* Sb1 Sc6 Se4 (Cmcm): r2SCAN, with independent particles optical constant k of the film at 365 nm 1.30, refractive index n of the film at 365 nm 2.36
* Cu1 Na3 O2 (P4₂/mnm): r²SCAN ρ 2.74 g cm⁻³, energy above the convex hull of competing phases 0 meV/atom, cohesive energy of the solid 3.38 eV per atom
* Pa1 Pb3 (Pm3̄m): PBEsol bulk modulus K 76 GPa
* NaScSnO4 (Pmc21): r2SCAN+rVV10 formation energy per atom -2.66 eV per atom
* Ir2 Mn1 (Cm): r²SCAN ω_p,mid/ω_p,max (principal values) 0.74, solar absorptivity of a planar surface 33 %, daylight transmittance at a film thickness of 10 nm 12 %, −Re(ε)/Im(ε) at a wavelength of 633 nm 0.08, R at 633 nm 64 %, reflectance difference between polarizations at 633 nm 5 points
* PtGaGe (Pnma): r²SCAN mean imaginary relative permittivity ε″ due to interband transitions in the 800–2500 nm range 48.8, mean absorption cross section per unit volume of a small sphere in water at wavelengths from 700 to 1350 nm 3.5 μm² per μm³, mean absorption cross section per unit volume of a small sphere in water at wavelengths from 400 to 700 nm 14.2 μm² per μm³
* monoclinic La₂SiO₅: PBE0 calculated minimum direct energy gap 7.01 eV, ρ 5.45 g cm⁻³, energy above the convex hull of competing phases -36 meV/atom
* La3 N1 S3 (Pnma): Boltzmann equation in r2SCAN fractional contribution of intermode tunnelling to κ_ph at T = 300 K from the phonon Boltzmann equation in r2SCAN 8.48 %, max/min LTC anisotropy at 300 K (DFT-r2SCAN + BTE) 2.77, lattice thermal conductivity along the least conductive direction at 300 K (BTE, r2SCAN) 1.30 W/mK, average phonon broadening relative to mode frequency at 300 K from the BTE with the r2SCAN functional 1.93 %, average κ_L (r2SCAN, 300 K) 2.1 W/mK
* Cu1 Ga1 Ge1 S4 (I4̄): r²SCAN average volume per atom 20.1 Å^3/atom
* F1 Nd1 Te1 (P4/nmm): HSE06 (remark: 4f levels left out) calculated E_g 1.14 eV
* CdSnAsP (I212121), temperature: 300, mass of: Sn, mass: 72.6: Boltzmann equation in r2SCAN, with Sn's mass set to 72.6 r2SCAN Boltzmann-transport lattice thermal conductivity κ_lat at 300 K, averaged over x, y and z, with the mass of one element artificially changed 8.24 W/mK, lattice thermal conductivity along the most conductive direction at 300 K (BTE, r2SCAN, atomic mass of one element changed) 8.43 W/mK, κ_lat along the lowest-conductivity axis (T = 300 K, BTE, r²SCAN, mass of one atomic species changed) 8.05 W/mK, ratio of κ_ph along the most conductive direction to that along the least conductive at 300 K with one element assigned a different mass (Boltzmann transport, r²SCAN meta-GGA) 1.05, direction-averaged κ_L at 300 K without isotope scattering (r2SCAN phonon BTE, modified atomic mass for one element) 8.37 W/mK, average phonon linewidth-to-frequency ratio at 300 K from the r2SCAN Boltzmann transport equation with the mass of one element modified 1.11 %
* CsCuAu2S2 (C2/m): r2SCAN+rVV10 formation energy per atom -0.56 eV per atom
* CrGeO4 (I41md): r2SCAN, quasi-harmonic to first order average linear CTE at 300 K (r2SCAN) 5.7 ppm/°C, r²SCAN mean coefficient of linear thermal expansion (CLTE) between 300 and 1000 K 7.5 ppm/°C, thermodynamic Gruneisen parameter γ_th at T = 300 K from the r2SCAN meta-GGA 1.36, r2SCAN thermal pressure coefficient at 300 K 4.21 MPa/K
* (0001)-oriented Co4 Ni3 surface (R3): r2SCAN+rVV10 surface energy per unit area 2.60 J m⁻²
* Al1 C1 Ta3 (Cmcm): r²SCAN shear modulus G 109 GPa, Young's modulus (Y) 281 GPa
* Nd2NiMnO6 (P21/c), double counting: following, bands: r2scan, kelvin: 600, wavelength: 633: r2SCAN+DMFT at 600 K with no U on the anions (remark: 4f levels left out) paramagnetic-phase gap from DMFT optics 2.3 eV, reflectance at a wavelength of 633 nm from dynamical mean-field theory 18 %, α_DMFT(λ = 633 nm) 0.0 per μm, photon energy at which an insulator's DMFT absorption coefficient reaches 5 μm⁻¹ 2.6 eV, DMFT solar absorptance of a 200 nm film 16 %
* Na1 Sb1 (P2₁/c): HSEsol formation energy per atom -0.39 eV per atom [experimental value: formation enthalpy -64 kJ/mol (298 K, thermochemical tables)]
* Ag4 Sc5 Si6 (Immm): r²SCAN formation energy per atom -0.52 eV per atom
* As1 K1 O3 (P1̄): HSE06 calculated minimum direct energy gap 5.37 eV
* Mo3 N2 (C2/m): HSE06 calculated E_g 0.00 eV
* As2 Mg1 Ni5 (Immm): the RPA on formation and cohesion (on r2SCAN's orbitals) E_coh (RPA) 3.79 eV per atom
* Bi2 Hf6 Ni1 (P6̄2m): r²SCAN net spin moment 0.00 Bohr magnetons per atom
* LiSnTe2 (C2/c): Boltzmann equation in the hybrid HSE06 mean ratio of phonon linewidth to phonon frequency at 300 K from the Boltzmann equation with HSE06 force constants 11.32 %
* Bi1 O4 Y1 (P2/c): DD-r2SCANH with spin-orbit coupling minimum direct energy gap less the fundamental gap with the dielectric-dependent hybrid DD-r²SCANH 0.05 eV
* Br4 Mg1 Ni1 (C2/m), carriers: electrons: HSE06 (remark: without spin-orbit coupling) smallest principal electron effective mass (HSE06) 1.33 mₑ, assured electron DOS mass m_de calculated with the HSE06 hybrid functional 4.52 mₑ, electron complexity factor (HSE06) 5.4, assured Fermi surface complexity factor for electrons from HSE06 1.1, smallest HSE06 direct gap between the first and second conduction bands near the band edge 0.01 eV, HSE06 minimum same-k energy spacing from the lowest conduction band to the next near the conduction band minimum (up to 5 eV) 0.01 eV
* Ca1 In2 P2 (P6₃/mmc): HSE06 birefringence Δn (λ = 248 nm, HSE06 bands) 0.527, refractive index n at 248 nm from the HSE06 band structure 2.63
* Cd2 O1 S1 (Pna2₁), temperature: 300: r²SCAN κ_L,c(300 K) from DFT (r2SCAN) + phonon BTE 4.29 W/mK
* (001)-oriented Ba5 Bi1 Ga2 surface (I4/mcm): r²SCAN E_vac − E_F 2.96 eV
* α-NbO(PO₄), (001)-oriented surface: r²SCAN surface energy per unit area 0.40 J m⁻²
* 2H delafossite CuCrO₂: r2SCAN+U maximum local moment m_max 2.44 μB, net magnetization 0.00 T, energy advantage of parallel spin alignment over the best alternative arrangement -7 meV per magnetic atom [experimental value: CuCrO2 (R-3m): ordered moment 2.8 μB (single crystal, for Cr, 5 K, neutron diffraction)]
* Mg1 S1 Se1 Zn1 (P3m1): HSE06 calculated E_g 3.09 eV
* In1 N4 P1 Zn2 (Pmn2₁): r²SCAN high-frequency dielectric constant ε_∞ (r2SCAN) 5.42